- V3Au2 in I4/mmm: r²SCAN average volume per atom 14.8 Å³/atom
- Ti2VIr3 in P4/mmm: PBEsol average volume per atom 14.2 Å³/atom
- ScNb2B4 in Immm: r²SCAN average volume per atom 10.7 Å³/atom
- PdSn in P63/mmc: PBEsol average volume per atom 19.7 Å³/atom; vs expt.: PdSn (Pnma): volume = 18.74 Å³/atom (diffraction)
- La3Pt2In3 in P-62m: r²SCAN average volume per atom 26.5 Å³/atom
- La3ScO6 in R3: r2SCAN-L (remark: doubtful: the cell isn't fully relaxed) average volume per atom 15.7 Å³/atom
- Ta2IrAl3 in P63/mmc: PBEsol average volume per atom 15.1 Å³/atom
- Ag2SiTe3 in Cc: r²SCAN average volume per atom 30.4 Å³/atom
- Mg2GeSi2O8 in C2/m: r²SCAN average volume per atom 10.4 Å³/atom
- Bi2InS4I in C2/m: PBEsol average volume per atom 26.6 Å³/atom
- Ir12Ni3Ru in Immm: PET-OMat-S (machine-learned potential) average volume per atom 13.9 Å³/atom
- Cs2AgAuCl4F2 in Fmmm: HSE06 average volume per atom 29.3 Å³/atom
- Ti3Ru in Immm: PET-OMAD-S (machine-learned potential) average volume per atom 15.2 Å³/atom
- Ce6Ge3Br4Cl2 in C2/m: rev-vdW-DF2 average volume per atom 30.0 Å³/atom
- Y3Co2Ni in P4/mmm: r²SCAN average volume per atom 19.3 Å³/atom
- Mg4NbSbAs6 in Cm: PBEsol average volume per atom 26.8 Å³/atom
- NiPtBi2 in P-3m1: PBEsol average volume per atom 20.7 Å³/atom
- WNi3Ga2 in P4/mmm: PBEsol average volume per atom 12.2 Å³/atom
- HfTi3Ni4Ga2Bi2 in C2: PBEsol average volume per atom 16.8 Å³/atom
- As2O3 in C2: r2SCAN+D3(BJ) average volume per atom 16.7 Å³/atom; vs expt.: As2O3 (P21/c): volume = 16.56 Å³/atom (diffraction)
- In2Al3P5 in C2: MACE-MPA-0 (machine-learned potential) average volume per atom 22.9 Å³/atom
- BaCaCuO3 in C2/m: SevenNet-l3i5 (machine-learned potential) average volume per atom 15.1 Å³/atom
- Y2Sb in P4/nmm: r²SCAN average volume per atom 28.3 Å³/atom
- Zr2MoW3O16 in P1: r²SCAN average volume per atom 13.0 Å³/atom
- beta-quartz GeO2 in P6222: MACE-MPA-0 (machine-learned potential) average volume per atom 16.8 Å³/atom; vs expt.: GeO2 (P42/mnm): volume = 9.20 Å³/atom (diffraction)
- Hf2TiVN4 in R-3m: r²SCAN average volume per atom 10.4 Å³/atom
- β-CsBiS2 in P21/c: CHGNet 0.3.0+D3(BJ) (machine-learned potential) average volume per atom 32.1 Å³/atom
- Tl2ZnF4 in I4/mmm: HSE06 average volume per atom 17.5 Å³/atom
- Ti2MoC3 in Pnma: PET-OMat-S (machine-learned potential) average volume per atom 10.2 Å³/atom
- In2AlPAs2 in P-3m1: r²SCAN average volume per atom 20.6 Å³/atom
- PuZnPd in Imma: PBEsol average volume per atom 17.9 Å³/atom
- Sr2PdAl in R3m: PBEsol average volume per atom 33.1 Å³/atom